{"compound": "SnGe3Te4", "space_group": "C2/m, No. 12", "method": "LDA (VWN)", "calculated E_g [eV]": 0.29}
{"compound": "CsCl-type CoAl", "system": "ε_biax = +2% in the (001) plane, all other strains zero", "method": "PET-OMat-S (machine-learned potential)", "strain energy E_s [meV atom⁻¹]": 10.71, "avg. in-plane stress (+ = tension) [GPa]": 7.061}
{"compound": "gamma-TiAl", "space_group": "P4/mmm, No. 123", "method": "PBEsol", "cell volume per atom [Å^3/atom]": 15.8}
{"compound": "Y2GeSiO7", "space_group": "Cm, No. 8", "system": "+3% uniaxial deformation along [001]", "method": "SevenNet-0 (machine-learned potential)", "strain energy E_s [meV atom⁻¹]": 4.040, "uniaxial stress (tension positive) [GPa]": 3.163}
{"compound": "epsilon-Ti2N", "space_group": "P42/mnm, No. 136", "system": "(001) in-plane biaxial strain of -1%", "method": "PET-OMat-S (machine-learned potential)", "strain energy E_s [meV atom⁻¹]": 3.697, "avg. in-plane stress (+ = tension) [GPa]": -4.841}
{"compound": "VTiSi2", "space_group": "Pmmm, No. 47", "system": "using the ZrTiSi2 cell parameters", "method": "PBE", "electronic density of states near the Fermi level (within about 0.2 eV) [states/eV per atom]": 0.910}
{"compound": "Cu", "space_group": "Fm-3m, No. 225", "method": "PBEsol", "elastic stiffness constant C44 [GPa]": 93.86, "experiment": "C44 75 GPa (single crystal, 300 K)"}
{"compound": "PbBiScTe4", "space_group": "I-4m2", "method": "r2SCAN", "ΔE_f [eV/atom]": -0.61}
{"compound": "hexagonal CsMgCl3", "space_group": "P63/mmc, No. 194", "system": "+0.75% uniaxial deformation along [0001]", "method": "PBE", "cell volume per atom [Å^3/atom]": 30.2}
{"compound": "WMo2N3", "space_group": "P-3m1, No. 164", "system": "-2% uniaxial deformation along [1-100]", "method": "PBEsol", "calculated E_g [eV]": 0.00}
{"compound": "Ta3VC4", "space_group": "P21/m, No. 11", "system": "(001) in-plane biaxial strain of -2%", "method": "LAK", "electronic density of states near the Fermi level (within about 0.4 eV) [states/eV per atom]": 0.344}
{"compound": "TiSi2O6", "space_group": "C2, No. 5", "system": "(001) in-plane biaxial strain of -1.6%", "method": "PBEsol", "longest Ti–neighbour distance in the first coordination sphere [Å]": 1.808}
{"compound": "GeHf2N4", "space_group": "Pm, No. 6", "method": "PET-OMat-S (machine-learned potential)", "lowest optical phonon frequency at Γ (imaginary shown as negative) [cm-1]": 53.95}
{"compound": "ScInAl2O6", "space_group": "P-3m1, No. 164", "system": "pressure: 9 GPa", "method": "GW (G0W0@PBE)", "calculated E_g [eV]": 5.09}
{"compound": "awaruite (Ni3Fe)", "method": "PBE", "magnetic moment [Bohr magnetons per atom]": 1.18, "experiment": "saturation moment per atom 1.2 μB (Cu3Au type, 0 K, ordered state)"}
{"compound": "VWN2", "space_group": "Imm2", "system": "+1.6% uniaxial strain along [001]", "method": "MACE-MPA-0 (machine-learned potential)", "strain energy E_s [meV atom⁻¹]": 3.120, "uniaxial stress (tension positive) [GPa]": 6.551}
{"compound": "PbSi5Ge6", "space_group": "P3m1, No. 156", "system": "-2% uniaxial deformation along [0001]", "method": "RPBE", "cell volume per atom [Å^3/atom]": 24.5}
{"compound": "Cd2AsI", "space_group": "R-3m, No. 166", "system": "(10-10) in-plane biaxial strain of +2%", "method": "PBEsol", "strain perpendicular to the (10-10) plane [%]": -1.790}
{"compound": "B2 PdCu", "space_group": "Pm-3m", "method": "r2SCAN", "VRH Poisson's ratio": 0.365}
{"compound": "Cr2TeO6", "space_group": "P42/mnm, No. 136", "system": "(001) in-plane biaxial strain of -0.75%", "method": "MACE-MPA-0 (machine-learned potential)", "remark": "not the ground state", "cell volume per atom [Å^3/atom]": 10.7, "experiment": "unstrained Cr2TeO6 (P42/mnm): volume 10.35 Å³/atom (diffraction)"}
{"compound": "Nb3Mo3Al2", "space_group": "R32, No. 155", "system": "(0001) in-plane biaxial strain of +2%", "method": "PBE", "calculated E_g [eV]": 0.00}
{"compound": "MgZnO2", "space_group": "P3m1, No. 156", "system": "ε_biax = +3.6% in the (0001) plane, all other strains zero", "method": "GLLB-SC", "calculated E_g [eV]": 3.67, "experiment": "MgZnO2 (alloy, P63mc): band gap 4.5 eV (film)"}
{"compound": "TiBr4", "space_group": "C2/c, No. 15", "system": "(001) in-plane biaxial strain of +2.4%", "method": "PBE", "effective mass of electrons [m0]": 3.55}
{"compound": "Ta2AsP", "space_group": "Imm2, No. 44", "system": "+1% uniaxial deformation along [010]", "method": "r²SCAN+rVV10", "electronic density of states near the Fermi level (within about 0.2 eV) [states/eV per atom]": 0.129}
{"compound": "ScCu2GaO4", "space_group": "P312", "system": "-1.5% biaxial strain in the (0001) plane", "method": "PET-OMAD-S (machine-learned potential)", "cell volume per atom [Å^3/atom]": 11.5}
{"compound": "fct CoPt", "method": "EAM (force field)", "remark": "without LO-TO splitting", "maximum zone-center phonon frequency (no LO-TO splitting) [cm-1]": 245}
{"compound": "Hf3Zr2TiN6", "space_group": "C2/m, No. 12", "system": "+2.4% uniaxial deformation along [001]", "method": "r2SCAN", "calculated E_g [eV]": 0.00}
{"compound": "hexagonal WO3", "space_group": "P6/mmm, No. 191", "system": "pressure: 20 GPa", "method": "PBE", "calculated E_g [eV]": 0.77, "experiment": "WO3 (hexagonal, P6/mmm): band gap 2.74 eV (nanostructure, UV-vis diffuse reflectance)"}
{"compound": "Hg6S5Te", "space_group": "P3m1, No. 156", "system": "using the Cd6S5Te cell parameters", "method": "PBEsol", "mean distance to the closest neighbouring atom [Å]": 2.551, "average nearest-neighbor distance at the 4-coordinate Hg site [Å]": 2.577}
{"compound": "ScInN2", "space_group": "P-3m1", "method": "PET-OMAD-S (machine-learned potential)", "remark": "without LO-TO splitting", "maximum zone-center phonon frequency (no LO-TO splitting) [cm-1]": 630}
{"compound": "Sr2TiRuO6", "space_group": "I4/m", "system": "+3% uniaxial strain along [001]", "method": "r2SCAN", "magnetic moment [Bohr magnetons per atom]": 0.20}
{"compound": "Ti4CP", "space_group": "I-4m2, No. 119", "method": "PBEsol", "density ρ [g/cm3]": 4.237, "mean distance to the closest neighbouring atom [Å]": 2.146, "lattice constant a [Å]": 4.490, "unit cell dimension c [Å]": 9.117, "average nearest-neighbor distance at the 6-coordinate P site [Å]": 2.279}